First-principles data

Calculations on a Ga-on-In substitution in Y₃InN₄ (I4/mmm) (1-in-4 replacement) with DFT (r2SCAN) yield a lattice parameter along the a axis of 4.862 Å, a cell parameter along the c axis of 9.625 Å, an average bond length at the dopant site (6 nearest neighbors) of 2.439 Å and a volume change per atom of -0.056 %.

With DFT (PBE), we obtain for a Sb-on-Ge substitution (site 2 of 3) in ordered Ge₁.₅Si₁.₅N₄ (Pm) (1-in-6 replacement) a lattice parameter along the a axis of 8.115 Å, a length of lattice vector b of 3.031 Å, a cell parameter along the c axis of 7.941 Å and an average bond length at the dopant site (4 nearest neighbors) of 2.033 Å.

With DFT (r2SCAN), we obtain for an O-on-N substitution (next to 1 Hf, 3 Nb and 2 Ta) in HfTaNb₄N₆ (Pm) (1-in-12 replacement) a lattice parameter along the a axis of 2.991 Å, a length of lattice vector b of 5.602 Å, a cell parameter along the c axis of 7.898 Å, an average bond length at the dopant site (6 nearest neighbors) of 2.261 Å and a volume change per atom of 0.331 %.

With DFT (PBEsol), we obtain for InGaAl2P4 (P3m1) a lattice parameter along the a axis of 3.921 Å, a cell parameter along the c axis of 12.94 Å, a crystal density of 3.493 g cm⁻³, a ⟨dNN⟩ of 2.384 Å and a minimum atomic pair distance r_min of 2.359 Å.

Calculations on a Ta-on-Os substitution in rutile-type osmium dioxide (1-in-8 replacement) with DFT (PBEsol) yield a lattice parameter along the a axis of 4.533 Å, a cell parameter along the c axis of 3.151 Å, an average bond length at the dopant site (6 nearest neighbors) of 2.024 Å and a volume change per atom of 1.403 %.

With DFT-LDA, we obtain for PdNiAl₃ (P3m1) a lattice parameter along the a axis of 4.067 Å and a cell parameter along the c axis of 5.001 Å.

With DFT (r2SCAN), we obtain for ordered K₀.₅Rb₀.₅Au (Fm3̄m) a lattice parameter along the a axis of 8.036 Å.

With DFT (PBEsol), we obtain for Li₂Ga₂AlGe (P1) a lattice parameter along the a axis of 4.209 Å, a length of lattice vector b of 7.425 Å and a cell parameter along the c axis of 7.907 Å.

With DFT (PBEsol), we obtain for W substituting for Mo in C15 ZrMo2 (Fd-3m) (1 in 16) a lattice parameter along the a axis of 7.528 Å, an average bond length at the dopant site (6 nearest neighbors) of 2.669 Å and a volume change per atom of 0.136 %.

Calculations on a Cd-on-Bi substitution in ScBiO₂Te (I4mm) (1-in-5 replacement) with DFT (PBE) yield a lattice parameter along the a axis of 3.847 Å, a cell parameter along the c axis of 12.65 Å, an average bond length at the dopant site (4 nearest neighbors) of 2.459 Å and a volume change per atom of 0.312 %.

With DFT (PBEsol), we obtain for TiGeO₄ (Cmmm) a lattice parameter along the a axis of 6.404 Å, a length of lattice vector b of 6.429 Å, a cell parameter along the c axis of 2.894 Å, a crystal density of 5.143 g cm⁻³, a ⟨dNN⟩ of 1.912 Å and an average nearest-neighbor distance around Ti (CN = 6) of 1.948 Å.

With DFT (r2SCAN), we obtain for antimony arsenide (R3m) a lattice parameter along the a axis of 4.068 Å, a cell parameter along the c axis of 11.08 Å, a crystal density of 6.168 g cm⁻³, a ⟨dNN⟩ of 2.729 Å and a minimum atomic pair distance r_min of 2.729 Å. Experimentally, it has a = 4.066, c = 10.889 Å (single crystal, 295 K, single-crystal X-ray diffraction). Experimentally, SbAs (hexagonal, R-3m) has a density of 6 g/cm³ (298 K).

With DFT (PBEsol), we obtain for CFTS (Fmm2) a lattice parameter along the a axis of 7.605 Å, a length of lattice vector b of 7.611 Å and a cell parameter along the c axis of 10.50 Å.

With PBE+D3(BJ), we obtain for Nb2S3Se (P3m1) a lattice parameter along the a axis of 3.332 Å and a cell parameter along the c axis of 12.07 Å.

With DFT (PBE), we obtain for TaWN₂ (Pmm2) ((010) biaxial strain ε = +1% (a {11-20} plane of the underlying hexagonal structure)) a lattice parameter along the a axis of 2.897 Å, a length of lattice vector b of 2.922 Å and a cell parameter along the c axis of 5.091 Å.

Calculations on a (001) film of CuAl₄ (t_film ≈ 12 Å, surface ∥ parent {311}_cubic) with DFT (PBE) yield a lattice parameter along the a axis of 2.836 Å, a length of lattice vector b of 9.197 Å, a ⟨dNN⟩ of 2.645 Å and a vertical height h between the lowest and highest atoms of 10.32 Å.

With DFT (PBEsol), we obtain for TiGeCSi (P3m1) a lattice parameter along the a axis of 3.626 Å and a cell parameter along the c axis of 5.521 Å.

Calculations on a Ga-on-Bi substitution (site 2 of 2) in a sheet of ScBi₂SbTe₆ (1-in-4 replacement) with DFT (PBEsol) yield a lattice parameter along the a axis of 4.207 Å, a length of lattice vector b of 7.339 Å, a vertical height h between the lowest and highest atoms of 7.507 Å, an average bond length at the dopant site (6 nearest neighbors) of 3.088 Å and a per-atom area change ΔA/A0 of -1.885 %.

Calculations on a Mg-on-In substitution in AuAgIn (F4̄3m) (1-in-8 replacement) with DFT (PBEsol) yield a lattice parameter along the a axis of 6.364 Å, an average bond length at the dopant site (4 nearest neighbors) of 2.751 Å and a volume change per atom of -0.240 %.

With DFT (r2SCAN), we obtain for Li2TaNbO6 (R3) a lattice parameter along the a axis of 5.134 Å and a cell parameter along the c axis of 13.85 Å.

Calculations on K2NiF4-type barium orthostannate with DFT (r2SCAN) yield a lattice parameter along the a axis of 4.162 Å, a cell parameter along the c axis of 13.32 Å, a crystal density of 6.586 g cm⁻³, a ⟨dNN⟩ of 2.236 Å and an average nearest-neighbor distance around Sn (CN = 6) of 2.078 Å. Experimentally, it has a = 4.14, c = 13.295 Å (K2MgF4 type). Experimentally, Ba2SnO4 (I4/mmm) has a density of 6.4 g/cm³ (nanostructure, experimental, nanocrystalline powder, hydrostatic in toluene).

With DFT (PBEsol), we obtain for HfVO4 (I-4m2) a lattice parameter along the a axis of 3.843 Å, a cell parameter along the c axis of 9.931 Å, a crystal density of 6.645 g cm⁻³, a ⟨dNN⟩ of 1.946 Å and an average nearest-neighbor distance around Hf (CN = 6) of 2.054 Å.

With DFT (r2SCAN), we obtain for a Pb-on-Ta substitution in AlB2-type tantalum diboride (P6/mmm) (1-in-8 replacement) a lattice parameter along the a axis of 3.101 Å, a cell parameter along the c axis of 3.487 Å, an average bond length at the dopant site (12 nearest neighbors) of 2.582 Å and a volume change per atom of 5.864 %.

With DFT (r2SCAN), we obtain for thorium oxyselenide (P4/nmm) a lattice parameter along the a axis of 4.039 Å, a cell parameter along the c axis of 7.069 Å, a crystal density of 9.418 g cm⁻³, a ⟨dNN⟩ of 2.647 Å and an average nearest-neighbor distance around Se (CN = 13) of 3.269 Å. Experimentally, it has a = 4.018, c = 7.02 Å (100 K, diffraction) and a density of 9.49 g/cm³ (PbFCl type, X-ray density, X-ray diffraction).